{"compound": "Pd₆SnSb", "space_group": "Fm-3m", "method": "r²SCAN", "volume per atom [Å³ per atom]": 16.1}
{"compound": "Lu₃FeOs₅", "space_group": "R-3m", "method": "LDA", "mass density [g/cm³]": 17.44, "Fermi-level density of states [per eV per atom]": 0.86}
{"compound": "KBiF₆", "space_group": "P-31c", "method": "r²SCAN", "calculated VBM–CBM gap [eV]": 4.10}
{"compound": "Tl2CdSe4", "space_group": "I-4", "method": "r2SCAN+rVV10", "formation enthalpy [eV/atom]": -0.38}
{"compound": "Cd₂Ni₃O₅", "space_group": "R-3m", "system": "start: HSE06", "method": "spin-polarised G₀W₀@HSE06", "energy of the lowest unoccupied d state relative to the CBM (G0W0 on HSE06) [eV]": 2.96}
{"compound": "NbCo₄Be₂Si₂", "space_group": "I4/mmm", "method": "r²SCAN", "energy relative to competing phases [meV atom⁻¹]": 30, "Fermi-level density of states [per eV per atom]": 0.32}
{"compound": "CuZrTe₂Cl₆", "space_group": "P-1", "method": "r2SCAN+rVV10", "volume per atom [Å³ per atom]": 29.0}
{"compound": "NaCr₄VS₈", "space_group": "Cm", "method": "r²SCAN", "formation enthalpy [eV/atom]": -1.12}
{"compound": "Ni₄BeGe", "space_group": "P4/mmm", "method": "r²SCAN", "calculated VBM–CBM gap [eV]": 0.00}
{"compound": "K₃AcBr₆", "space_group": "R-3", "method": "r2SCAN0", "calculated VBM–CBM gap [eV]": 6.87}
{"compound": "Na₂BaHfSi₂O₈", "space_group": "P-3", "method": "HSE06", "formation enthalpy [eV/atom]": -2.93}
{"compound": "CrSeI", "space_group": "F-43m", "method": "PBE", "formation enthalpy [eV/atom]": -0.47}
{"compound": "orthorhombic Cu2GeSe3", "space_group": "Imm2", "method": "r2SCAN+rVV10", "mass density [g/cm³]": 5.68, "energy relative to competing phases [meV atom⁻¹]": 13, "crystal binding energy relative to isolated atoms [eV/atom]": 3.69, "measured": "density 5.65 g/cm³"}
{"compound": "Hf₅Sn₂S₁₂", "space_group": "C2/m", "method": "PBE", "volume per atom [Å³ per atom]": 26.3}
{"compound": "orthorhombic SrH₂", "method": "PBE", "volume per atom [Å³ per atom]": 14.9, "measured": "volume 14.93 Å³/atom (293 K, diffraction)"}
{"compound": "vacancy-ordered double perovskite Cs₂PtI₆", "method": "PBE", "mass density [g/cm³]": 4.98, "energy relative to competing phases [meV atom⁻¹]": -49, "crystal binding energy relative to isolated atoms [eV/atom]": 2.48}